DFT results

According to r2SCAN, the barium nickel oxide Ba3NiO4 (space group No. 167) (+2% uniaxial strain along [0001]) has a lattice constant a of 7.788 Å, a c lattice constant of 17.00 Å, a density of 5.964 g cm⁻³, a mean NN distance of 2.275 Å, a distance from barium to the closest atom in its first coordination shell of 2.728 Å and a longest Ba–neighbour distance in the first coordination sphere of 2.924 Å.
According to r2SCAN, the strontium zinc arsenide Sr2Zn2As3 (space group No. 12) (-1.2% biaxial strain in the (001) plane) has a lattice constant a of 16.09 Å, a lattice parameter b of 4.232 Å, a c lattice constant of 11.98 Å, a density of 5.326 g cm⁻³, a mean NN distance of 2.689 Å and a distance from strontium to the closest atom in its first coordination shell of 3.063 Å. Measurements on Sr2Zn2As3 (C2/m) find a = 16.212, b = 4.275, c = 11.955 Å (on the paper's own axes).
According to r2SCAN, the niobium germanide Nb5Ge3 (space group No. 140) (at 15 GPa) has a lattice constant a of 6.545 Å, a c lattice constant of 11.73 Å, a density of 9.019 g cm⁻³, a mean NN distance of 2.574 Å, a distance from germanium to the closest atom in its first coordination shell of 2.482 Å and a longest Ge–neighbour distance in the first coordination sphere of 2.933 Å. Experiment gives Nb5Ge3 (W5Si3 type, I4/mcm) at ambient pressure a density of 8.55 g/cm³ (X-ray density). Experiment gives Nb5Ge3 (α, Mo5Si3 type, I4/mcm) at ambient pressure a = 10.148, c = 5.152 Å.
According to r2SCAN, UBi2O6 (space group P-3m1) (+3% biaxial strain in the (0001) plane) has a lattice constant a of 4.018 Å, a c lattice constant of 9.204 Å, a density of 9.703 g cm⁻³, a mean NN distance of 2.194 Å, a distance from uranium to the closest atom in its first coordination shell of 1.959 Å and a longest U–neighbour distance in the first coordination sphere of 1.959 Å.